With optB86b-vdW, we obtain for SnCSi6 (space group Cm) (remark: doubtful: it includes the strain energy of another functional's geometry) an E_f of 0.28 eV atom⁻¹.

With DFT (PBEsol), we obtain for chalcopyrite AgAlSe2 (space group I-42d) an E_f of -0.57 eV atom⁻¹.

With DFT-LDA, we obtain for VAu3SSe3 (space group R3m) an E_f of -0.10 eV atom⁻¹.

With DFT-LDA, we obtain for PdSnTe3S (space group Cm) (remark: doubtful: it includes the strain energy of another functional's geometry) an E_f of -0.15 eV atom⁻¹.

With HSE06 hybrid DFT, we obtain for SnAgPdZr (space group F-43m) an E_f of -0.51 eV atom⁻¹.

Calculations on ordered Cd0.75Zn0.25Te (space group Pmm2) with DFT (PBEsol) yield an E_f of -0.38 eV atom⁻¹.

With SevenNet-0 (machine-learned potential), we obtain for Be5CdS4Te2 (space group P3m1) an E_f of -0.65 eV atom⁻¹.

When Ti2MgO5 (Cmcm) is measured, the formation enthalpy is -3.251 eV/atom (298 K, NIST-JANAF thermochemical tables). Calculations on Ti2MgO5 (space group Pmmn) with DFT (PBEsol) yield an E_f of -2.92 eV atom⁻¹.

Calculations on In7P2As2Sb3 (space group R3m) with DFT (PBEsol) yield an E_f of -0.10 eV atom⁻¹.

With rMS-RPBEl, we obtain for ZnCr6Si (space group P4/mmm) (remark: doubtful) an E_f of 0.01 eV atom⁻¹.

Calculations on ZrLiCsBr4Cl2 (space group C2) with r2SCAN meta-GGA yield an E_f of -2.00 eV atom⁻¹.

Calculations on Sc2C (space group P-3m1) with HSE06+D3(BJ) yield an E_f of -0.58 eV atom⁻¹.

Calculations on In2GaZnAu4Ba2 (space group C222) with r2SCAN+SOC yield an E_f of -0.60 eV atom⁻¹.

Calculations on ZnSnSrSb2 (space group Cmc21) with r2SCAN meta-GGA (remark: doubtful: it relaxed to a cell whose proportions differ from the given one's by over 8%) yield an E_f of -0.47 eV atom⁻¹.

With r2SCAN meta-GGA, we obtain for Zr2TiS3Se3 (space group R3) (remark: doubtful: it includes the strain energy of another functional's geometry) an E_f of -1.59 eV atom⁻¹.

Calculations on MgCaH2N2 (space group Pnnm) with r2SCAN meta-GGA yield an E_f of -0.72 eV atom⁻¹.